DFT results

1. Al₂Pd [Fm-3m]: r2SCAN bulk modulus B 122 GPa
2. AsTa [I4₁md], under 8 GPa pressure: PBEsol elastic stiffness constant C44 102.8 GPa, VRH Poisson's ratio 0.292, longitudinal wave velocity of the polycrystalline aggregate 5.352 km s⁻¹, aggregate shear-wave velocity V_S 2.899 km s⁻¹, θ_D^el 378.8 K
3. AsCa₂ClMg₂Se₂ [Imm2]: r2SCAN m_h* (harmonic average over directions) 0.638 mₑ, highest Γ-point phonon frequency of the simulation cell 287.4 cm⁻¹, E_mix (ref. Ca₄AsSe₂Cl and Mg₄AsSe₂Cl, both I4/mmm) 36.40 meV atom⁻¹
4. NiFe2ZnN [P4/mmm]: N12 (remark: without LO-TO splitting) highest phonon wavenumber at q = 0 (without LO–TO splitting) 642 cm⁻¹
5. Br₂Ca₄NP [P2/m]: PET-OMAD-S (machine-learned potential) E_form -1.54 eV per atom
6. Cr₄TaTi [F-43m]: r2SCAN volume 13.4 Å³/atom
7. Ga₅InSe₃Te₃ [Cm]: HSE06+D3(BJ) bulk modulus B 31 GPa
8. GaGeIr₂Sr₂ [P4mm]: vdW-DF3-opt1 E_form -0.59 eV per atom
9. CdHg₂S₆Zn₃ [Pmm2]: Stillinger-Weber (force field) (remark: without LO-TO splitting) highest phonon wavenumber at q = 0 (without LO–TO splitting) 449 cm⁻¹
10. IrPt₂ [P-3m1]: r2SCAN volume 14.9 Å³/atom
11. CuNi₂Si [I4/mmm]: PBEsol E_form -0.41 eV per atom
12. Co₂Si [Fm-3m]: r2SCAN volume 11.9 Å³/atom; vs experimental value: Co2Si (Pnma): volume = 10.89 Å³/atom (diffraction)
13. Co₂PdPt₅ [I4/mmm], ε = +2.4% along [001], all other strain components zero: r2SCAN density of states within about 0.2 eV of the Fermi energy 0.785 states/eV per atom, spin polarization P close to the Fermi level -20.14 %, largest atomic spin magnetic moment 2.300 μ_B, applied uniaxial stress (σ > 0 for tension) 7.152 GPa
14. Ba₅Se₄Te [Immm]: MN15 calculated bandgap energy 3.54 eV
15. MgSm₂Y [P4mm]: HSE06 bulk modulus B 20 GPa
16. Ba4ZnIn [P4/mmm]: PBEsol bulk resistivity at room temperature 51.1 μΩ-cm